Simulation summary

* pyrite-type MnSe2 (Pa-3), on the r2SCAN structure: G0W0@r2SCAN with spin-orbit coupling calculated band gap 1.40 eV
* antifluorite K2Te, structure relaxed with r2SCAN+rVV10: DD-RSH-CAM with spin-orbit coupling calculated band gap 4.00 eV
* AgBiP2Se6 (R-3): HSE06+D3 calculated band gap 2.05 eV [lab value: band gap = 1.4 eV (powder, 295 K, diffuse reflectance)]
* rock-salt MnO (Fm-3m), on the r2SCAN+U structure: G0W0@HSE06 calculated band gap 3.67 eV [lab value: band gap = 3.7 eV]
* TlAsS2 (P21/c): AM05 calculated band gap 1.61 eV [lab value: band gap = 1.8 eV (lorandite)]
* FeOCl (Pmmn), structure optimized with r2SCAN+rVV10+U: PBEsol+DMFT at 600 K, paramagnetic calculated band gap 4.10 eV [lab value: band gap = 1.9 eV]
* orthorhombic PdSe2, using the r²SCAN-relaxed structure: B3LYP (remark: it relaxed far from the starting structure) calculated band gap 1.37 eV [lab value: band gap = 0.49 eV (layered pentagonal, 300 K, photoconductor spectral response)]
* Er2CdS4 (Fd-3m), on the r2SCAN structure: HSE (remark: 4f levels left out) calculated band gap 2.08 eV [lab value: optical gap = 1.8 eV (spinel, approximate, optical absorption)]
* ZnS2 (Pa-3): vdW-DF2 calculated band gap 1.22 eV [lab value: band gap = 2.7 eV]
* wurtzite-derived Zn2PN3, using the r²SCAN-relaxed structure: CAM-B3LYP calculated band gap 7.41 eV [lab value: band gap = 3.7 eV (powder, diffuse reflectance)]
* Zn3As2 (P42/nmc): LAK calculated band gap 0.39 eV [lab value: Zn3As2 (tetragonal): band gap = 0.93 eV (300 K)]
* alamosite (PbSiO3): r2SCAN0 calculated band gap 5.16 eV
* Na2In2GeSe6 (Cc), on the r2SCAN+rVV10 structure: B3LYP calculated band gap 2.71 eV [lab value: band gap = 2.47 eV (powder, UV-vis-NIR diffuse reflectance)]
* α-KHF2 (I4/mcm): r²SCAN calculated band gap 7.96 eV
* InCsCl3 (I4/m), structure relaxed with r2SCAN+rVV10: GLLB-SC calculated band gap 2.93 eV [lab value: optical gap = 2.9 eV (charge-ordered distorted double perovskite, 300 K, optical absorbance in diamond anvil cell)]
* Bi4Pb7Se13 (C2/m): r2SCAN0 calculated band gap 1.83 eV [lab value: band gap = 0.29 eV (monoclinic)]
* chalcopyrite AgAlS2 (I-42d): r2SCAN+D3 calculated band gap 2.57 eV [lab value: band gap = 3.13 eV (single crystal, room-temperature gap)]
* EuBiW2O9 (Pnma): PBE+D3 calculated band gap 0.00 eV
* tetragonal CsAuCl3 perovskite (I4/mmm), on the r2SCAN+rVV10 structure: evGW0 calculated band gap 1.31 eV
* phenacite-type MoLi2O4: MS2 calculated band gap 4.69 eV
* RbBO2 (R-3c): HSEsol calculated band gap 5.66 eV
* CdCeCsSe3 (Cmcm), structure relaxed with r2SCAN+rVV10: LC-ωPBE calculated band gap 7.78 eV [lab value: band gap = 2.4 eV (orthorhombic)]
* Pb3BiP3O12 (Cc): HSEsol calculated band gap 5.08 eV
* AuTeI (P21/c): HSE06+D3 calculated band gap 1.27 eV [lab value: optical gap = 0.9 eV (approximate value, spectral reflectance)]
* NaInTe2O6 (Pbca), using the r²SCAN-relaxed structure: r2SCANh calculated band gap 4.26 eV
* Cu2ZnSnSe4 (I-42m): LAK calculated band gap 0.00 eV [lab value: Cu2ZnSnSe4 (I-4): band gap = 0.98 eV (powder, diffuse reflectance)]
* Bi2Mg2Ca (P-3m1), structure relaxed with r2SCAN+rVV10: LC-ωPBE calculated band gap 4.80 eV
* half-Heusler NiHoSb: r2SCAN+D4 (remark: 4f levels left out) calculated band gap 0.40 eV [lab value: band gap = 0.15 eV (thermal activation gap)]
* empressite (AgTe): vdW-DF3-opt2 calculated band gap 0.34 eV [lab value: band gap = 0.73 eV (orthorhombic)]
* α′-V2NaO5: HSEsol calculated band gap 1.58 eV [lab value: optical gap = 0.9 eV (single crystal, 300 K, ellipsometry)]
* Ta2Rb3AsS11 (Cc): r2SCAN+rVV10, corrected for spin-orbit coupling calculated band gap 2.08 eV [lab value: optical gap = 2.21 eV (powder, electronic absorption spectroscopy)]
* 2-MnP4, using the r²SCAN-relaxed structure: HLE17 calculated band gap 0.67 eV [lab value: MnP4 (monoclinic 8-layer (8L), C2/c): band gap = 0.28 eV (single crystal, thermal gap, twice the resistivity activation energy, resistivity vs temperature)]